Calculated properties

Within r²SCAN, orthorhombic Be1 Se3 Zn2 (space group Imm2) (in the BeZn2S3 lattice) is found to have a total (electronic + ionic) dielectric constant of 7.8.
rhombohedral Br6 Na2 Pb1 Sr1 (space group R3) (in the Na2SrPbCl6 lattice) was studied in r²SCAN, where its mean distance to the closest neighbouring atom equals 2.771 Å and its ⟨d⟩ from the Br site to its 4 NNs equals 2.874 Å.
trigonal As2 Fe3 (space group P-3m1) (in the Ru3As2 lattice) was studied in PBEsol (remark: doubtful), where its lowest q = 0 optical phonon frequency ν_opt (minus sign if imaginary) equals 88.25 cm⁻¹.
cubic Li1 Rh2 Si1 (space group Fm-3m) was studied in r²SCAN, where its electronic density of states near the Fermi level (within about 0.2 eV) equals 0.228 states/eV per atom and its average Fermi velocity equals 9.434 10⁵ m/s.
Within HSE06, BaMgBiH (space group P4/nmm) is found to have a Debye temperature from elastic wave velocities of 212.9 K.
Within PET-OMAD-S (machine-learned potential), BaMgGa3 (space group I-4m2) is found to have a lowest q = 0 optical phonon frequency ν_opt (minus sign if imaginary) of 65.00 cm⁻¹.
ZrTiHf2O8 (space group Immm) was studied in TASK, where its theoretical band gap Eg equals 3.53 eV.
In experiments on unstrained As2Te3 (C2/m), the volume is 28.35 Å³/atom (300 K, diffraction). Within rVV10, β-arsenic tritelluride (space group R-3m) (biaxially strained by +0.8% in the (0001) plane) is found to have a V/N of 29.7 Å³ per atom.
Within r²SCAN, tetragonal Li2 P1 Rb1 S4 (space group I-42m) is found to have an average high-frequency dielectric constant of 3.777, a polarization-averaged long-wavelength refractive index of 1.943 and a birefringence (ne − no) of 0.011.
tetragonal Al2 In1 N3 (space group I-4m2) (+1.5% uniaxial strain parallel to [110]) was studied in PET-MAD-S 1.6 (machine-learned potential), where its energy difference ΔE with respect to the unstrained lattice equals 1.415 meV atom⁻¹ and its applied uniaxial stress (σ > 0 for tension) equals 2.568 GPa.
orthorhombic Ga3 Ge1 Se2 (space group Immm) was studied in HSE06 (remark: without LO-TO splitting), where its highest optical phonon frequency at Γ equals 188 cm⁻¹.
hexagonal Al1 Hf2 O1 (space group P63/mmc) was studied in WC, where its theoretical band gap Eg equals 0.00 eV.
cubic copper(I) tetracyanoborate (CuBC4N4) (space group P-43m) (biaxially strained by -2.4% in the (111) plane) was studied in r2SCAN+D3(BJ) (remark: without LO-TO splitting), where its highest optical phonon frequency at Γ equals 2328 cm⁻¹.
zinc-blende MgSe (space group F-43m) (at 1.5 GPa) was studied in r²SCAN, where its polycrystalline shear modulus in the Voigt-Reuss-Hill approximation equals 17.55 GPa, its VRH-averaged elastic modulus E equals 47.69 GPa, its C11 equals 68.69 GPa, its C12 equals 50.15 GPa and its C44 equals 26.86 GPa.
Within CHGNet 0.3.0 (machine-learned potential), Nb2C (space group P-3m1) (-1.2% uniaxial strain along [0001]) (remark: without LO-TO splitting) is found to have a highest optical phonon frequency at Γ of 399 cm⁻¹.
hexagonal ordered Si0.5Sn0.5 (space group P-6m2) (biaxially strained by -1% in the (0001) plane) was studied in r²SCAN, where its V/N equals 26.7 Å³ per atom.
Within HSE06, LiMgHgSb (space group F-43m) is found to have a density of 6.710 g/cm3, a mean distance to the closest neighbouring atom of 3.052 Å, a unit cell dimension a of 7.047 Å and a ⟨d⟩ from the Sb site to its 8 NNs of 3.052 Å.
Within optB86b-vdW, cubic ordered Hg0.25Mg0.75Se (space group P-43m) (remark: without LO-TO splitting) is found to have a highest optical phonon frequency at Γ of 294 cm⁻¹.
Within r²SCAN, monoclinic Au1 Cu1 K2 Se2 (space group C2/m) (remark: doubtful) is found to have a hole eff. mass (directional harmonic avg.) of 0.410 m_0.
hexagonal Se1 Te1 Ti1 (space group P63mc) was studied in r2SCAN+D3(BJ), where its V/N equals 25.1 Å³ per atom.
rhombohedral Ba2 Mg3 Si1 (space group R-3m) was studied in r²SCAN, where its electronic density of states near the Fermi level (within about 0.2 eV) equals 0.645 states/eV per atom, its Drude plasma energy ħω_p averaged over directions equals 3.574 eV, its ab-plane unscreened plasma frequency equals 2.946 eV, its intraband plasma energy for polarisation parallel to the c axis equals 4.577 eV, its ρ0λ averaged over transport directions equals 21.42 10⁻¹⁶ Ω m² and its basal-plane ρλ equals 29.80 10⁻¹⁶ Ω m².
Within r²SCAN, orthorhombic Cd1 Se2 Te6 Zn7 (space group Pmm2) is found to have a V/N of 27.8 Å³ per atom.
orthorhombic ordered Ba2Sb0.25As0.75 (space group Amm2) was studied in r²SCAN, where its theoretical band gap Eg equals 0.00 eV.
tetragonal thorium nitride iodide (ThNI) (space group P4/nmm) was studied in HSE06+D3(BJ), where its theoretical minimum direct energy gap equals 3.546 eV.